First-principles data

Formula & Symmetry & System & Functional & Remark & Atomic volume [Å3/atom] & observed \\
\hline
CoPSe & Pmn21 & - & DFT (LDA) & - & 14 & - \\
MnZn₂CoSe₄ & P4̄2m & - & MACE-MPA-0 (machine-learned potential) & doubtful: it relaxed to a cell whose proportions differ from the given one's by over 8% & 23 & - \\
MgHgSe₂ & P4̄m2 & +2.4% biaxial strain in the (001) plane & hybrid DFT (HSE06) & - & 28 & - \\
pyrite-type magnesium dioxide & - & -0.5% biaxial strain in the (001) plane & DFT (r2SCAN) & - & 9 & - \\
IrCo & Fddd & - & DFT-PBEsol & doubtful: it relaxed to a cell whose proportions differ from the given one's by over 8% & 12 & - \\
RhGaS & Pmn2₁ & +2% uniaxial strain along [010] & DFT-PBEsol & - & 16 & - \\
WC-type tantalum monocarbide & - & - & DFT-PBEsol & - & 11 & TaC (Fm-3m): volume 11.04 Å³/atom (diffraction) \\
CoPd₅ & P6̄2m & - & DFT-PBEsol & - & 14 & - \\
Ga5AlP3N3 & P3m1 & - & PET-MAD-S 1.6 (machine-learned potential) & - & 16 & - \\
TiNb2Mo3 & Cmm2 & - & vdW-DF2 & - & 18 & - \\
InAg₂Bi & Pmmn & - & DFT (r2SCAN) & - & 24 & - \\
Mo₃WSe₁₂ & P1̄ & - & DFT (r2SCAN) & - & 23 & - \\
InCdF₃ & Pm3̄m & - & DFT (LDA) & - & 16 & - \\
CsAcTe2 & R-3m & - & hybrid DFT (HSE06) & - & 46 & - \\
CoNi₂Ga₃ & P4/mmm & at 2 GPa & DFT (r2SCAN) & - & 12 & - \\
InB₃N₄ & P4̄3m & +2% biaxial strain in the (111) plane & DFT-PBEsol & - & 8 & - \\
FeCoPt₂ & P4/mmm & - & PET-OMat-S (machine-learned potential) & - & 13 & - \\
Bi2SSe2 & R-3m & - & optB86b-vdW & - & 28 & - \\
ScAlPAs & R3m & +0.5% biaxial strain in the (11-20) plane & r²SCAN+D3(BJ)-ATM & - & 24 & - \\
MgYAu2 & P63/mmc & - & PET-MAD-S 1.6 (machine-learned potential) & - & 21 & - \\
Rb₄ClBr₃ & Pm3̄m & - & r²SCAN+SOC & - & 40 & - \\
BaCuZn₂ & R3̄m & - & HISS+SOC & - & 24 & - \\
FeCo & Amm2 & - & HSE12 & doubtful: it relaxed to a cell whose proportions differ from the given one's by over 8% & 13 & FeCo (Pm-3m): volume 11.66 Å³/atom (diffraction) \\
BaPd₂Sn₂ & C2/m & +1.6% uniaxial strain along [100] & DFT-PBEsol & - & 25 & - \\
Mg₂InHf₃Ir₆ & Immm & - & optPBE-vdW & - & 17 & - \\
Sr2CN2F2 & P-3m1 & - & SevenNet-l3i5 (machine-learned potential) & - & 17 & - \\
Ti2Ta5Mo & I4/mmm & - & hybrid DFT (HSE06) & - & 17 & - \\
Ba₂ZnCd & P4/mmm & - & hybrid DFT (HSE06) & - & 37 & - \\
GaAsSe4 & P-42c & - & r²SCAN+D3(BJ) & - & 29 & - \\
MnP-type nickel monosilicide & - & -1% uniaxial strain along [001] & DFT (r2SCAN) & - & 12 & unstrained NiSi (Pnma): volume 12.09 Å³/atom (diffraction) \\
W4GeSi7 & P4mm & - & HSE12s+SOC & - & 13 & - \\
AuPS₂ & Pm & - & r²SCAN+D3(BJ) & - & 22 & - \\